Computed values

ordered Zn2Se0.5S0.5Po (No. 82), [110] axis strained by +3%, remaining dimensions unchanged
functional: PET-MAD-S 1.6 (machine-learned potential)
remark: without LO-TO splitting
top zone-centre optical mode: 259 cm^-1

InGa5Sb6 (No. 156)
functional: r2SCAN
ρ: 5.534 g cm⁻³
nearest-neighbor distance averaged over all atoms: 2.674 Å
length of lattice vector a: 4.369 Å
unit cell dimension c: 21.68 Å
⟨d⟩ from the Sb site to its 4 NNs: 2.688 Å

HfNbC2 (No. 123)
functional: vdW-DF-C09
remark: doubtful: it includes the strain energy of another functional's geometry
ΔEf: -0.90 eV atom⁻¹

Li2O (Fm-3m)
functional: r2SCAN
computed Eg^dir: 6.203 eV

α-TiAu, uniaxial strain ∥ [001]: +2.4%
functional: rev-vdW-DF2
average volume per atom: 16.9 Å^3/atom
lab value: unstrained TiAu (Pm-3m): volume 17.23 Å³/atom (diffraction)

Ag2HgGeSe2Te2 (No. 42), uniaxial strain ∥ [100]: -3%
functional: LDA
average volume per atom: 27.6 Å^3/atom

NbCu2 (No. 139), same cell size and shape as NbPt2
functional: r2SCAN
nearest-neighbor distance averaged over all atoms: 2.721 Å
⟨d⟩ from the Cu site to its 10 NNs: 2.783 Å

HgI2Br (P1)
functional: LDA
remark: doubtful: it includes the strain energy of another functional's geometry
ΔEf: -0.55 eV atom⁻¹

ScTiRe4 (No. 216), same cell size and shape as ScTiMn4
functional: r2SCAN
remark: without LO-TO splitting
top zone-centre optical mode: 409 cm^-1

SnTe (Pnma), at 3 GPa
functional: rVV10
average volume per atom: 31.0 Å^3/atom
lab value: SnTe (Fm-3m) at ambient pressure: volume 31.55 Å³/atom (diffraction)

PtPdSe4 (No. 12), (100)-plane biaxial strain: -1.5%
functional: HSE06+D3(BJ)
N(E) within ~0.2 eV of EF: 0.216 states/eV per atom
E_strained − E_unstrained: 5.457 meV atom⁻¹
half-trace of the in-plane stress tensor (compression negative): -3.102 GPa

Y3NiAg2 (No. 12)
functional: r2SCAN
length of lattice vector a: 8.670 Å
cell length b: 4.997 Å
unit cell dimension c: 6.172 Å
ρ: 6.722 g cm⁻³
nearest-neighbor distance averaged over all atoms: 3.036 Å
mean nearest-neighbour (NN) distance of nickel for a coordination number of 8: 3.045 Å